Simulation summary

scheelite-type PbWO4 (I41/a) was studied in LAK, where its calculated Eg (direct) equals 4.11 eV. Experiment gives it an optical gap of 4.2 eV (room-temperature reflectance maximum).
Within vdW-DF3-opt2, C15 HoRh2 is found to have a formation energy of -0.8 eV atom⁻¹.
Within r2SCAN+rVV10 with independent particles and HSE06's gap, HgSb4S8 (C2/c) (at the r2SCAN+rVV10 geometry) is found to have an ε_inf of 10.3. In the lab, it shows an electronic permittivity of 7 (livingstonite, 295 K).
Within r2SCAN meta-GGA, Th7Rh3 (P63mc) is found to have a crystal cohesive energy of 6.40 eV atom⁻¹.
EuCdGeSe4 (Ama2) (at the r2SCAN+rVV10 geometry) was studied in r2SCAN0, where its calculated band gap equals 2.5 eV. In the lab, EuCdGeSe4 (Ama2) shows a band gap of 2.25 eV.
disodium trititanate (Na2Ti3O7) (P21/m) was studied in r2SCAN meta-GGA, where its NAC-corrected ω_max at Γ equals 955 cm^-1.
neodymium ferrite (NdFeO3) (Pnma) was studied in PBE+U, where its lattice parameter a equals 5.696 Å, its lattice parameter b equals 7.847 Å and its lattice constant c equals 5.489 Å. Measurements on it find a = 5.578, b = 7.764, c = 5.455 Å (295 K, powder XRD, on the paper's own axes).
Within HSE06 hybrid DFT, antifluorite dilithium telluride is found to have a calculated Eg (direct) of 4.03 eV.